Simulation summary

Task: estimate the r²SCAN+D3(BJ) result for the (010) surface of Cu2GeS2Se in Imm2 (11.2 Å film) (remark: doubtful: the gap is so narrow that the bands may be crossed or inverted).
Answer: calculated E<sub>g</sub>^dir 0.139 eV

Q: What does r²SCAN+rVV10 give for PbAl<sub>2</sub>ZrO<sub>6</sub> in P-3m1, no. 164?
A: The calculated E<sub>g</sub>^dir is 1.483 eV.

Q: What does N12-SX give for the (110) surface of CaYIr in F-43m (16.6 Å film) (remark: doubtful: the gap is so narrow that the bands may be crossed or inverted)?
A: The calculated E<sub>g</sub>^dir is 0.064 eV.

As measured, bulk La2Se3 (I-43d) has a band gap of 2.3 eV.
Q: What does HISS give for the (100) surface of La2Se3 in P21/m (8.2 Å film)?
A: The calculated E<sub>g</sub>^dir is 2.517 eV.

Task: estimate the r2SCAN meta-GGA result for a (001) slab of zirconium disulfide (t ≈ 13 Å, outermost S atoms replaced with Se).
Answer: calculated E<sub>g</sub>^dir 0.267 eV

In experiments on bulk LiAlSe2 (Pna21), the band gap is 3.6 eV (powder, optical band gap).
Q: What does optB88-vdW give for a (010)-oriented surface of lithium aluminum selenide in Pna2<sub>1</sub>, no. 33 (thickness t = 8.3 Å)?
A: The calculated E<sub>g</sub>^dir is 3.106 eV.

Q: What does HISS give for a (001)-oriented surface of ScSbO<sub>4</sub> in P2<sub>1</sub>/c, no. 14 (thickness t = 5.3 Å)?
A: The calculated E<sub>g</sub>^dir is 4.878 eV.

Task: estimate the r²SCAN+D3(BJ)-ATM result for the (100) surface of Cd2SSe in Pmmn (7.8 Å film).
Answer: calculated E<sub>g</sub>^dir 0.538 eV

Q: What does DFT (PBEsol) give for the (11-20) surface of CsLi2BiBr6 in R-3 (6.9 Å film)?
A: The calculated E<sub>g</sub>^dir is 2.881 eV.

Q: What does DFT (PBEsol) give for a (010)-oriented surface of Pb<sub>3</sub>S<sub>2</sub>Se in C2/c, no. 15 (thickness t = 12.7 Å)?
A: The calculated E<sub>g</sub>^dir is 0.906 eV.

Q: What does DFT (PBEsol) give for a (11-20)-oriented surface of Ga<sub>3</sub>Al<sub>2</sub>P<sub>4</sub>Sb in R3m, no. 160 (thickness t = 5.9 Å) (remark: doubtful: the gap is so narrow that the bands may be crossed or inverted)?
A: The calculated E<sub>g</sub>^dir is 0.110 eV.

Experimentally, bulk TeO2 (alpha-TeO2 (paratellurite), P41212) has a smallest direct gap of 3.79 eV (powder, diffuse reflectance spectroscopy).
Task: estimate the HSEsol+SOC result for a (010)-oriented surface of tellurium dioxide in Fdd2, no. 43 (thickness t = 7.9 Å).
Answer: calculated E<sub>g</sub>^dir 4.798 eV